{"compound": "Ti4Rh", "space_group": "No. 166", "method": "DFT (PBEsol)", "remark": "doubtful", "ħω_p,c [eV]": 3.116}
{"compound": "Ca2CdSO6", "space_group": "No. 148", "method": "DFT (r2SCAN)", "mass density [g/cc]": 4.780, "avg. NN distance rNN [Å]": 1.870, "a-axis length [Å]": 5.503, "length of lattice vector c [Å]": 12.74, "S-site bond length averaged over the 6 nearest neighbours [Å]": 1.684}
{"compound": "B2NP", "space_group": "P-4m2", "system": "+2% biaxial strain in the (001) plane", "method": "DFT (PBEsol)", "energy difference ΔE with respect to the unstrained lattice [meV per atom]": 10.09, "direction-averaged in-plane stress σip (positive for tension) [GPa]": 9.306}
{"compound": "Mg2TaN3", "space_group": "C2/c", "method": "PET-OMAD-S (machine-learned potential)", "volume per atom [Å³/atom]": 12.2}
{"compound": "Ti4GaIn", "space_group": "No. 187", "method": "DFT (PBEsol)", "theoretical bandgap energy [eV]": 0.00}
{"compound": "FeAgO4", "space_group": "I-4", "method": "DFT (PBEsol)", "remark": "doubtful", "length of lattice vector c [Å]": 4.531, "Fe-site bond length averaged over the 4 nearest neighbours [Å]": 1.640}
{"compound": "monoclinic hafnium molybdate", "space_group": "No. 15", "system": "+1% (001) biaxial strain", "method": "DFT (r2SCAN)", "energy difference ΔE with respect to the unstrained lattice [meV per atom]": 1.598, "direction-averaged in-plane stress σip (positive for tension) [GPa]": 1.945}
{"compound": "chalcopyrite CdGeAs2", "space_group": "I-42d", "method": "PET-OMAD-S (machine-learned potential)", "remark": "without LO-TO splitting", "highest Γ-point phonon frequency [cm⁻¹]": 256, "measured": "highest zone-centre phonon = 273.7 cm⁻¹ (room-temperature micro-Raman)"}